## HfTiSi$_2$O$_8$ (I$\bar{4}$m2, tetragonal)
MS2 results
cell volume per atom: 10.2 Å³ per atom

## orthorhombic platinum monogermanide, ε$_{biax}$ = -0.5% in the (001) plane
DFT-PBEsol results
cell volume per atom: 16.1 Å³ per atom
observed: unstrained PtGe (Pnma): volume 16.14 Å³/atom (diffraction)

## Al3Mo2 (Fmmm)
TPSS results
cell volume per atom: 15.7 Å³ per atom

## Na3As-type trisodium antimonide, ε$_{biax}$ = +2.4% in the (11$\bar{2}$0) plane
DFT-PBEsol results
cell volume per atom: 29.8 Å³ per atom
observed: unstrained Na3Sb (P63/mmc): volume 29.48 Å³/atom (diffraction)

## rock-salt lithium chloride (Fm$\bar{3}$m, cubic), pressurized to 3 GPa
DFT (LDA) results
cell volume per atom: 14.3 Å³ per atom
observed: LiCl (Fm-3m) at ambient pressure: volume 17.00 Å³/atom (diffraction)

## wurtzite MgTe (P63mc), at 1 GPa
rSCAN results
cell volume per atom: 32.9 Å³ per atom
observed: MgTe (P63mc) at ambient pressure: volume 33.00 Å³/atom (diffraction)

## Hf$_3$Nb$_4$C$_3$N$_4$ (Cm, monoclinic), uniaxial [010] strain of -1%
DFT (r2SCAN) results
cell volume per atom: 11.3 Å³ per atom

## KRbVF6 (F-43m)
PBE+U results
cell volume per atom: 21.5 Å³ per atom

## cubic calcium titanium oxide (Pm$\bar{3}$m, cubic)
DFT-PBE results
cell volume per atom: 11.7 Å³ per atom
observed: CaTiO3 (Pnma): volume 11.17 Å³/atom (diffraction)

## Pb$_2$SbNbO$_6$ (Amm2, orthorhombic), ε$_{biax}$ = +1.6% in the (001) plane
DFT-PBEsol results
cell volume per atom: 15.9 Å³ per atom

## Hg$_3$S$_2$Te (C2, monoclinic), ε$_{biax}$ = +3.6% in the (100) plane
PBE+D3(BJ) results
cell volume per atom: 27.2 Å³ per atom

## SnSi$_2$C$_3$ (P3m1, trigonal), ε$_{biax}$ = -2% in the (0001) plane
RPBE+D3 results
cell volume per atom: 12.3 Å³ per atom

## WMo$_3$S$_4$Se$_4$ (P3m1, trigonal), ε$_{biax}$ = +1.2% in the (0001) plane
PET-OMat-S+D3(BJ) (machine-learned potential) results
cell volume per atom: 19.0 Å³ per atom

## zinc(II) sulfide (P6$_3$/mmc, hexagonal), initial symmetry P63/mmc
PBE+D3(BJ) results
cell volume per atom: 21.9 Å³ per atom
observed: ZnS (8-layer polytype, P63mc): volume 19.71 Å³/atom (diffraction)

## VBi4Al7O18 (P2)
PBE+U results
cell volume per atom: 12.6 Å³ per atom

## WMo3 (Pmma), +1.2% uniaxial strain along [001]
EAM (force field) results
cell volume per atom: 15.8 Å³ per atom